With PET-OMat-S (machine-learned potential), we obtain for NbPd₂ intermetallic [Immm, #71] (pressurized to 4 GPa) a volume of 15.6 Å³ per atom. Calculations on zirconium(IV) oxide (ZrO₂) [P4₂/nmc, #137] (uniaxial [100] strain of +1%) with PET-MAD-S 1.6+D3(BJ) (machine-learned potential) yield a volume of 11.2 Å³ per atom. Experiment gives unstrained ZrO2 (P42/nmc) a volume of 11.16 Å³/atom (diffraction). Calculations on Si2CSn [Fmm2] (+1.5% biaxial strain in the (010) plane) with HISS yield a volume of 18.6 Å³ per atom. With PET-OMAD-S (machine-learned potential), we obtain for YZrP2 [R-3m] a volume of 19.7 Å³ per atom. With r²SCAN+D3(BJ), we obtain for S₂Se₄SiSn₂ [P3m1, #156] (pressurized to 1 GPa) a volume of 22.8 Å³ per atom. With MACE-MPA-0 (machine-learned potential), we obtain for copper aluminum gallium oxide (CuAl₂Ga₃O₈) [R3m, #160] a volume of 10.3 Å³ per atom. Calculations on ordered Ga₀.₂₅Al₀.₇₅N [C2/m, #12] (under biaxial strain of -2% in the (001) plane) with PET-OMat-S (machine-learned potential) yield a volume of 8.5 Å³ per atom. Calculations on Ba2Zn3 [R-3m] with DFT (LDA) yield a volume of 30.0 Å³ per atom. With SG4, we obtain for ordered In₀.₅Al₀.₅As₀.₇₅Sb₀.₂₅ [R3m, #160] a volume of 26.8 Å³ per atom. With OFR2, we obtain for magnesium platinum phosphide (MgPt₅P) [P4/mmm, #123] a volume of 15.1 Å³ per atom. Calculations on H₃IO [R3m, #160] with DFT (LDA) (remark: doubtful: it relaxed to a cell whose proportions differ from the given one's by over 8%) yield a volume of 14.7 Å³ per atom. With DFT-PBEsol, we obtain for lithium metagallate (LiGaO₂) [I4̄2d, #122] a volume of 10.8 Å³ per atom. Experiment gives LiGaO2 (Pna21) a volume of 10.75 Å³/atom (diffraction). Calculations on Pd8TeS [P-4] (-0.8% biaxial strain in the (001) plane) with CHGNet 0.3.0 (machine-learned potential) yield a volume of 16.3 Å³ per atom. Calculations on MgPt₂Ni intermetallic [Cmmm, #65] with mBEEF yield a volume of 13.7 Å³ per atom. Calculations on delafossite silver indium oxide [R3̄m, #166] with r²SCAN-L yield a volume of 15.0 Å³ per atom. As measured, it has a volume of 14.63 Å³/atom (diffraction). Calculations on Ga3Al2N4P [R3m] (-1% biaxial strain in the (10-10) plane) with DFT-r2SCAN yield a volume of 12.3 Å³ per atom. Calculations on Nb₆IrPd intermetallic [I4/mmm, #139] with PET-OMat-S (machine-learned potential) yield a volume of 17.5 Å³ per atom. Calculations on barium cadmium bismuth arsenide (Ba₂CdBiAs) [Cmc2₁, #36] with r²SCAN+SOC yield a volume of 36.4 Å³ per atom. Calculations on AlAsIn₂P₂ [I4̄m2, #119] with DFT-r2SCAN yield a volume of 24.6 Å³ per atom. Calculations on NaPt2Se3 [R-3m] with r²SCAN+SOC yield a volume of 23.2 Å³ per atom. With PET-OMat-S (machine-learned potential), we obtain for indium aluminum nitride (InAl₂N₃) [P3m1, #156] (under biaxial strain of +1.5% in the (101̄0) plane) a volume of 12.6 Å³ per atom. With DFT (LDA), we obtain for rutile SnO2 [P42/mnm] a volume of 11.7 Å³ per atom. Experiment gives SnO2 (P42/mnm) a volume of 11.92 Å³/atom (diffraction). Calculations on Ge₂Sn [Imm2, #44] with PET-MAD-S 1.6 (machine-learned potential) yield a volume of 26.9 Å³ per atom. With DFT-PBEsol, we obtain for strontium yttrium gold oxide (Sr₂YAuO₆) [Fm3̄m, #225] a volume of 13.9 Å³ per atom. Calculations on Ca₂OS [R3̄m, #166] with HSEsol yield a volume of 17.7 Å³ per atom. Calculations on beryllium zinc sulfide (BeZn₃S₄) [R3m, #160] with DFT-PBEsol yield a volume of 18.0 Å³ per atom. With PET-OMAD-S (machine-learned potential), we obtain for zinc-blende magnesium selenide [F4̄3m, #216] (under biaxial strain of +1.2% in the (111) plane) a volume of 26.5 Å³ per atom. Calculations on ordered MgS₀.₂Se₀.₈ [I4/mmm, #139] (under biaxial strain of -1.5% in the (001) plane) with DFT-PBEsol yield a volume of 19.2 Å³ per atom. Calculations on Ga5AlP2As4 [R3] (+1.2% uniaxial strain along [1-100]) with DFT-PBEsol yield a volume of 21.9 Å³ per atom. With optB88-vdW, we obtain for Ti4Co7Ni [P2/m] a volume of 12.2 Å³ per atom. With HISS, we obtain for sodium calcium lanthanum chloride (NaCaLaCl₆) [P3, #143] a volume of 23.6 Å³ per atom. Calculations on Ba₄FO₃ [Pm3̄m, #221] with r²SCAN-L yield a volume of 21.0 Å³ per atom.